Computed values

We ran HSE06+D3 on C16H8N2 (P-1) (at 2 GPa) and found that its volume is 9.3 Å³ per atom. In the lab, C16H8N2 (P-1) at ambient pressure shows a volume of 10.40 Å³/atom (293 K, diffraction).

When C26H8Cl2F14N2O4 (P-1) is calculated with HSE06+D3(BJ), the volume is 11.8 Å³ per atom.